| crystal | space group | case | method | remark | top optical phonon [cm-1] | measured |
|---|---|---|---|---|---|---|
| TiNb5N6 (titanium niobium nitride) | No. 65 | - | PET-OMAD-S (machine-learned potential) | without LO-TO splitting | 613 | - |
| In2GaAlO6 (indium gallium aluminum oxide) | No. 8 | - | SevenNet-l3i5+D3(BJ) (machine-learned potential) | without LO-TO splitting | 755 | - |
| rock-salt RbI | Fm-3m | at 1 GPa | DFT-PBE | without LO-TO splitting | 80 | RbI (Fm-3m): highest zone-centre phonon 76 cm⁻¹ (film, far-infrared transmission) |
| intermetallic MnNiInSn | No. 216 | - | PET-OMat-S (machine-learned potential) | without LO-TO splitting | 152 | - |
| Al2GaAs2Sb | No. 156 | - | PET-OMAD-S (machine-learned potential) | without LO-TO splitting | 354 | - |
| Pb5Ge7 | P3 | - | PET-OMAD-S (machine-learned potential) | without LO-TO splitting | 230 | - |
| t-HfO2 | - | at 12 GPa | DFT (LDA) | without LO-TO splitting | 731 | HfO2 (monoclinic, P21/c) at ambient pressure: highest zone-centre phonon 774 cm⁻¹ (highest Raman-active mode, Raman spectroscopy) |
| BaCaSn2O6 (barium calcium tin oxide) | No. 6 | - | MACE-MPA-0 (machine-learned potential) | without LO-TO splitting | 713 | - |
| CdI2-type RhTe2 | - | - | vdW-DF | doubtful: it relaxed to a cell whose proportions differ from the given one's by over 8%; without LO-TO splitting | 167 | - |
| Ba2RuSnO6 | P4/mmm | - | MACE-MPA-0 (machine-learned potential) | without LO-TO splitting | 621 | - |
| GaYO3 (gallium yttrium oxide) | No. 156 | - | DFT-PBEsol | without LO-TO splitting | 667 | - |
| Ta2MoWSi8 | C222 | - | MACE-MPA-0 (machine-learned potential) | without LO-TO splitting | 371 | - |